Computed values

Calculations on BaFeSTe (space group Pmm2) with DFT-PBE yield a calculated energy band gap of 0.00 eV. With DFT-HSE06, we obtain for PbSnO3 (space group P4mm) a calculated energy band gap of 2.66 eV. In experiments on PbSnO3 (Fd-3m), the band gap is 2.8 eV (powder, UV-vis diffuse reflectance). Calculations on Hg3SSeTe (space group P3m1) (+0.8% biaxial strain in the (0001) plane) with PBE0 (remark: doubtful: the k-mesh, or the interpolation on it, may be too coarse) yield a calculated energy band gap of 0.66 eV. With TPSS, we obtain for LaIr3Si2 (space group P6/mmm) a calculated energy band gap of 0.00 eV. Calculations on ordered Zr0.25Ti0.75N (space group C2/m) (+1.5% uniaxial strain along [001]) with DFT (LDA) yield a calculated energy band gap of 0.00 eV. Calculations on CoNiGeSi (space group Pmm2) (-2% biaxial strain in the (100) plane) with DFT-PBEsol yield a calculated energy band gap of 0.00 eV. With DFT-PBEsol, we obtain for ZrTa2C3 (space group P-3m1) (+1.2% biaxial strain in the (0001) plane) a calculated energy band gap of 0.00 eV. Calculations on SrSnO3 (space group P4/mbm) (+1.6% biaxial strain in the (001) plane) with HSE06@PBE yield a calculated energy band gap of 2.56 eV. In experiments on unstrained SrSnO3 (perovskite, Pnma), the optical gap is 4.06 eV. With TPSS, we obtain for Si2CGe (space group Pmn21) (-0.75% biaxial strain in the (001) plane) a calculated energy band gap of 0.00 eV. With DFT-HSE06, we obtain for ordered AlP0.75As0.25 (space group Cm) a calculated energy band gap of 2.19 eV. With DFT-HSE06, we obtain for CdS (space group P63/mmc) a calculated energy band gap of 1.62 eV. When CdS (phase not stated) is measured, the band gap is 2.4 eV (direct, bulk). With vdW-DF-cx, we obtain for Ba2ZrSnO6 (space group P4/mmm) a calculated energy band gap of 3.17 eV. Experiment gives BaZr0.5Sn0.5O3 (alloy, Pm-3m) a band gap of 4.2 eV (UV-vis diffuse reflectance at room temperature). Calculations on ordered YSc0.5In0.5N2 (space group P2/m) with GW (G₀W₀@PBE) yield a calculated energy band gap of 1.49 eV. With DFT-PBEsol, we obtain for beta-MoB2 (space group R-3m) a calculated energy band gap of 0.00 eV. Measurements on MoB2 (phase not stated) find a band gap of 0 eV (a metal, no gap). Calculations on YGaN2 (space group R-3m) with GW (G₀W₀@PBE) yield a calculated energy band gap of 2.25 eV. With HSE06@PBE, we obtain for anduoite (RuAs2) (remark: doubtful: the k-points may have missed a band edge, or a crossing of bands) a calculated energy band gap of 0.94 eV. Experimentally, it has an optical gap of 0.8 eV (powder, 295 K, approximate, diffuse reflectance). With AM05, we obtain for ordered Ge0.0625Si0.9375 (space group Amm2) a calculated energy band gap of 0.47 eV. With HSE06@PBE, we obtain for ferroelectric LiNbO3 (space group R3c) a calculated energy band gap of 5.45 eV. In the lab, it shows a band gap of 4.0 eV (trigonal). With DFT-PBEsol, we obtain for Cu6Hg3As4S12 (space group R3) (-1% uniaxial strain along [0001]) a calculated energy band gap of 0.37 eV. Calculations on Sr2TiRuO6 (space group I4/m) (on the lattice of Sr2HfRuO6) with DFT-HSE06 yield a calculated energy band gap of 0.00 eV. With HSE06@PBE, we obtain for K2Se3 (space group Pnma) (on the lattice of K2Te3) a calculated energy band gap of 1.83 eV. Calculations on BiIn2GaO6 (space group R3) with BLYP yield a calculated energy band gap of 2.06 eV. Calculations on GeSi2N4 (space group Pm) with GFN1-xTB (tight binding) yield a calculated energy band gap of 3.73 eV. Calculations on W2Cu3Co3 (space group Amm2) with DFT (LDA) yield a calculated energy band gap of 0.00 eV.